DFT results

Formula  Symmetry  Case  lab value  Functional  Remark  Result
mercury(II) cyanamide  P21/c  +2.4% [001] uniaxial strain, lateral dimensions fixed  -  HSE06 hybrid DFT  -  calculated bandgap energy 3.24 eV
Cd2Hg4STe5  P3m1  +1.5% strain applied along the [1-100] axis  -  DFT (PBEsol)  -  average volume per atom 32.9 A^3/atom
W-Co-Cu compound WCo2Cu  I4/mmm  same cell size and shape as WRh2Cu  -  HISS  -  density of electronic states g(E) within roughly 0.2 eV on either side of the Fermi level 0.405 states/eV per atom; spin polarization ratio near the Fermi energy -38.35 %; highest spin magnetic moment among all atomic sites 1.961 μ_B
Be2Se3Te2Zn3  R3m  -  -  r2SCAN meta-GGA  -  average volume per atom 22.7 A^3/atom
Ag2CuPS4  I-4  -  -  r2SCAN meta-GGA  -  min. optical phonon freq. at Γ (imag. as negative) 17.13 cm^-1; lattice thermal conductivity at 300 K, averaged over x, y and z 0.494 W m⁻¹ K⁻¹; lattice contribution to the thermal conductivity normal to the c axis at 300 K 0.552 W m⁻¹ K⁻¹; mean phonon thermal conductivity κ_ph at 300 K, excluding phonon-isotope scattering 0.494 W m⁻¹ K⁻¹
V-Ga-Ru compound VGaRu2  P4/mmm  -  -  DFT-LDA  without LO-TO splitting  highest optical phonon frequency at Γ 282 cm^-1
cesium indium scandium sulfide (Cs2InScS4)  P-3m1  -  -  r2SCAN-L  -  electron band mass 0.89 m_0
iron diboride  R-3m  -  FeB2 (P6/mmm): volume 8.12 Å³/atom (diffraction)  HSE12s+SOC  -  average volume per atom 7.2 A^3/atom
LiZrNO  P-6m2  -  -  SCAN  -  average volume per atom 12.1 A^3/atom
Zn-Cu compound Zn3Cu  I4/mmm  -  -  PET-MAD-S 1.6 (machine-learned potential)  -  min. optical phonon freq. at Γ (imag. as negative) 133.1 cm^-1
CN4Si2  Aea2  applied [001]–[100] shear of +0.75%  -  r2SCAN meta-GGA  -  min. optical phonon freq. at Γ (imag. as negative) 98.88 cm^-1; average electronic part of the relative permittivity 3.343; directionally averaged long-wavelength refractive index 1.828
FeCu2Ga4  I4/mmm  on the lattice of FeCu2Al4  -  PBEsol+SOC  -  density of electronic states g(E) within roughly 0.2 eV on either side of the Fermi level 0.513 states/eV per atom; highest spin magnetic moment among all atomic sites 0.564 μ_B; max. abs. orbital moment on a single atom 0.049 μ_B
cadmium mercury zinc sulfide (Cd2HgZn3S6)  P3m1  -  -  DFT (PBEsol)  doubtful  average electronic part of the relative permittivity 6.913; lattice thermal conductivity at 300 K, averaged over x, y and z 3.122 W m⁻¹ K⁻¹; lattice contribution to the thermal conductivity normal to the c axis at 300 K 3.941 W m⁻¹ K⁻¹; c-axis phonon thermal conductivity κ_ph at T = 300 K 1.484 W m⁻¹ K⁻¹; mean phonon thermal conductivity κ_ph at 300 K, excluding phonon-isotope scattering 3.208 W m⁻¹ K⁻¹; directionally averaged long-wavelength refractive index 2.629
Sr2AuO2Br  R-3m  -  -  SevenNet-l3i5 (machine-learned potential)  -  E_form -2.05 eV/atom
Cu3Au-type CrPt3  -  (001) biaxial strain, ε_∥ = +1.5%, ε_⊥ = 0  -  PET-OMat-S (machine-learned potential)  -  min. optical phonon freq. at Γ (imag. as negative) 103.3 cm^-1
yttrium scandium oxide (YScO4)  Cm  at 9 gigapascals  -  mBEEF  -  calculated smallest valence-to-conduction band gap at the same k-point 4.319 eV
YSi  P21/m  -  -  BEEF-vdW  -  average volume per atom 21.5 A^3/atom
CaMg2Al6C6  P-31m  -  -  r2SCAN+D4  -  average volume per atom 11.9 A^3/atom
AsIn3P2  Pmn21  -  -  DFT (PBEsol)  -  θ_D from elastic constants 273.3 K
LuNaPoTe  R-3m  2:2 superlattice  -  DFT (PBEsol)  -  static k value 17.0
potassium gold sulfide (KAuS2)  Pmmm  -  -  DFT (PBEsol)  without LO-TO splitting  highest optical phonon frequency at Γ 338 cm^-1
Ag4BrCl3  I-42m  -  -  r2SCAN+D3(BJ)-ATM  -  average volume per atom 27.3 A^3/atom
Co-Rh-Pt-Al compound CoRhPt4Al6  I4/mmm  -  -  PET-OMat-S (machine-learned potential)  -  polycrystalline shear modulus in the Voigt-Reuss-Hill approximation 47.67 GPa; isotropic Young's modulus in the Voigt–Reuss–Hill (VRH) scheme 129.5 GPa; elastic stiffness constant C11 235.3 GPa; elastic stiffness constant C12 101.3 GPa; elastic stiffness constant C13 138.6 GPa; elastic stiffness constant C33 157.6 GPa
K3Zn2F7  I4/mmm  +2.4% biaxial strain in the (100) plane  -  r2SCAN+D3(BJ)  -  average electronic part of the relative permittivity 2.144; directionally averaged long-wavelength refractive index 1.464